r2SCAN predicts that monoclinic Ag<sub>5</sub>Br<sub>5</sub>F<sub>2</sub> [C2/m, no. 12] has a mean atomic volume of 22.9 Å³/atom.
r2SCAN predicts that tetragonal Pd<sub>15</sub>CuZn<sub>4</sub> [P4/mmm, no. 123] has a mean atomic volume of 14.4 Å³/atom.
r2SCAN predicts that monoclinic Fe<sub>2</sub>Co [C2/m, no. 12] has a mean atomic volume of 11.5 Å³/atom.
r2SCAN+rVV10 predicts that monoclinic La<sub>6</sub>SbAs<sub>5</sub> [C2/m, no. 12] has a mean atomic volume of 30.3 Å³/atom.
r2SCAN predicts that CaPd2GeSi [P4/nmm] has a mean atomic volume of 18.1 Å³/atom.
r2SCAN+rVV10 predicts that triclinic PtC<sub>8</sub>H<sub>12</sub>S<sub>4</sub> [P-1, no. 2] has a mean atomic volume of 11.2 Å³/atom. In experiments on PtC8H12S4 (P-1), the volume is 11.54 Å³/atom (100 K, diffraction).
r2SCAN+rVV10 gives Rb2LiUS4 [P2/m] a mean atomic volume of 25.9 Å³/atom.
r2SCAN predicts that monoclinic CsErP<sub>2</sub>O<sub>7</sub> [P2<sub>1</sub>/c, no. 14] has a mean atomic volume of 16.6 Å³/atom.